Calculated properties

MACE-MPA-0 (machine-learned potential) run on AuGaTa4 (space group I422) finished: single-crystal elastic constant C44 = 61.16 GPa, Γ-point frequency of the computational cell's topmost phonon branch = 224.2 cm^-1, Poisson's ratio (Voigt–Reuss–Hill average) = 0.399, longitudinal sound speed in the polycrystalline material = 4.346 km s⁻¹, S-wave velocity of the polycrystalline material = 1.781 km s⁻¹, elastic Debye temperature θD = 230.9 K
PET-OMAD-S (machine-learned potential) run on BiNPb3 (space group P6_3/mmc) finished: single-crystal elastic constant C44 = 13.59 GPa, Γ-point frequency of the computational cell's topmost phonon branch = 370.7 cm^-1, Poisson's ratio (Voigt–Reuss–Hill average) = 0.312, longitudinal sound speed in the polycrystalline material = 2.519 km s⁻¹, S-wave velocity of the polycrystalline material = 1.317 km s⁻¹, elastic Debye temperature θD = 149.2 K
PET-OMAD-S (machine-learned potential) run on ordered Cs1.5Rb0.5KBi (space group P3m1) finished: single-crystal elastic constant C44 = 4.74 GPa, Poisson's ratio (Voigt–Reuss–Hill average) = 0.243, longitudinal sound speed in the polycrystalline material = 2.059 km s⁻¹, S-wave velocity of the polycrystalline material = 1.200 km s⁻¹, elastic Debye temperature θD = 107.6 K
PET-MAD-S 1.6 (machine-learned potential) run on ordered PbS0.25Se0.25Te0.5 (space group R-3m) finished: single-crystal elastic constant C44 = 36.80 GPa, Poisson's ratio (Voigt–Reuss–Hill average) = 0.281, longitudinal sound speed in the polycrystalline material = 3.096 km s⁻¹, S-wave velocity of the polycrystalline material = 1.708 km s⁻¹, elastic Debye temperature θD = 179.3 K
PET-OMat-S (machine-learned potential) run on AlCoFeGaIr2Mn2 (space group P-4m2), 2/2 superlattice finished: single-crystal elastic constant C44 = 128.2 GPa, Poisson's ratio (Voigt–Reuss–Hill average) = 0.304, longitudinal sound speed in the polycrystalline material = 5.156 km s⁻¹, S-wave velocity of the polycrystalline material = 2.738 km s⁻¹, elastic Debye temperature θD = 389.0 K
EAM (force field) run on CoFeNi2Pt2 (space group P-6m2), 1/1 superlattice finished: single-crystal elastic constant C44 = 34.28 GPa, Poisson's ratio (Voigt–Reuss–Hill average) = 0.373, longitudinal sound speed in the polycrystalline material = 4.614 km s⁻¹, S-wave velocity of the polycrystalline material = 2.079 km s⁻¹, elastic Debye temperature θD = 306.7 K
PET-MAD-S 1.6 (machine-learned potential) run on AlBaHSn (space group P3m1) finished: single-crystal elastic constant C44 = 33.53 GPa, Poisson's ratio (Voigt–Reuss–Hill average) = 0.207, longitudinal sound speed in the polycrystalline material = 4.136 km s⁻¹, S-wave velocity of the polycrystalline material = 2.513 km s⁻¹, elastic Debye temperature θD = 285.2 K
Stillinger-Weber (force field) run on ordered CdS0.25Se0.25Te0.5 (space group I-4) finished: single-crystal elastic constant C44 = 29.49 GPa, Γ-point frequency of the computational cell's topmost phonon branch = 339.7 cm^-1, Poisson's ratio (Voigt–Reuss–Hill average) = 0.274, longitudinal sound speed in the polycrystalline material = 3.829 km s⁻¹, S-wave velocity of the polycrystalline material = 2.136 km s⁻¹, elastic Debye temperature θD = 228.2 K
PET-OMAD-S (machine-learned potential) run on NiAs-type BaO (space group P63/mmc) finished: single-crystal elastic constant C44 = 24.41 GPa, Poisson's ratio (Voigt–Reuss–Hill average) = 0.326, longitudinal sound speed in the polycrystalline material = 4.149 km s⁻¹, S-wave velocity of the polycrystalline material = 2.110 km s⁻¹, elastic Debye temperature θD = 258.7 K [expt.: BaO (Fm-3m): Poisson's ratio 0.297 (isotropic average of measured elastic constants); BaO (rock salt, Fm-3m): longitudinal speed of sound 4.528 km/s (296 K, adiabatic, Hill average of single-crystal constants, ultrasonic pulse), transverse speed of sound 2.43 km/s (298 K, adiabatic, Hill average of single-crystal constants, ultrasonic pulse), Debye temperature 370 K (calorimetric, from very high temperature heat capacity)]
PET-OMat-S (machine-learned potential) run on AlFe3Si2 (space group P4/mmm) finished: single-crystal elastic constant C44 = 122.5 GPa, Poisson's ratio (Voigt–Reuss–Hill average) = 0.255, longitudinal sound speed in the polycrystalline material = 7.670 km s⁻¹, S-wave velocity of the polycrystalline material = 4.401 km s⁻¹, elastic Debye temperature θD = 657.3 K
PET-MAD-S 1.6 (machine-learned potential) run on Cd2NSc (space group R-3m) finished: single-crystal elastic constant C44 = 41.62 GPa, Γ-point frequency of the computational cell's topmost phonon branch = 353.7 cm^-1, Poisson's ratio (Voigt–Reuss–Hill average) = 0.322, longitudinal sound speed in the polycrystalline material = 4.430 km s⁻¹, S-wave velocity of the polycrystalline material = 2.271 km s⁻¹, elastic Debye temperature θD = 288.0 K
DFT (PBEsol) run on 2H-gallium phosphide finished: single-crystal elastic constant C44 = 42.65 GPa, Poisson's ratio (Voigt–Reuss–Hill average) = 0.243, estimated Vickers hardness (empirical correlation) = 7.940 GPa, longitudinal sound speed in the polycrystalline material = 6.093 km s⁻¹, S-wave velocity of the polycrystalline material = 3.552 km s⁻¹, elastic Debye temperature θD = 431.7 K [expt.: GaP (F-43m): Poisson's ratio 0.31 (single crystal), nanoindentation hardness 12.5 GPa, longitudinal speed of sound 6.32 km/s (298 K), transverse speed of sound 3.75 km/s, Debye temperature 446 K (300 K)]
MACE-MPA-0 (machine-learned potential) run on Co3Pt (space group I4/mmm) finished: single-crystal elastic constant C44 = 134.9 GPa, Poisson's ratio (Voigt–Reuss–Hill average) = 0.284, longitudinal sound speed in the polycrystalline material = 5.479 km s⁻¹, S-wave velocity of the polycrystalline material = 3.008 km s⁻¹, elastic Debye temperature θD = 432.6 K
PET-OMAD-S (machine-learned potential) run on Hf2InMg (space group P4/mmm) finished: single-crystal elastic constant C44 = 72.31 GPa, Γ-point frequency of the computational cell's topmost phonon branch = 255.8 cm^-1, Poisson's ratio (Voigt–Reuss–Hill average) = 0.296, longitudinal sound speed in the polycrystalline material = 3.701 km s⁻¹, S-wave velocity of the polycrystalline material = 1.992 km s⁻¹, elastic Debye temperature θD = 241.1 K
MACE-MPA-0 (machine-learned potential) run on Nb2Ni3 (space group P4/nmm) finished: single-crystal elastic constant C44 = 85.85 GPa, Γ-point frequency of the computational cell's topmost phonon branch = 226.5 cm^-1, Poisson's ratio (Voigt–Reuss–Hill average) = 0.336
SevenNet-l3i5 (machine-learned potential) run on ordered Hf0.5Ti0.5Ir (space group P4/mmm), 1/1 superlattice finished: single-crystal elastic constant C44 = 65.42 GPa, Poisson's ratio (Voigt–Reuss–Hill average) = 0.393, longitudinal sound speed in the polycrystalline material = 4.205 km s⁻¹, S-wave velocity of the polycrystalline material = 1.767 km s⁻¹, elastic Debye temperature θD = 234.5 K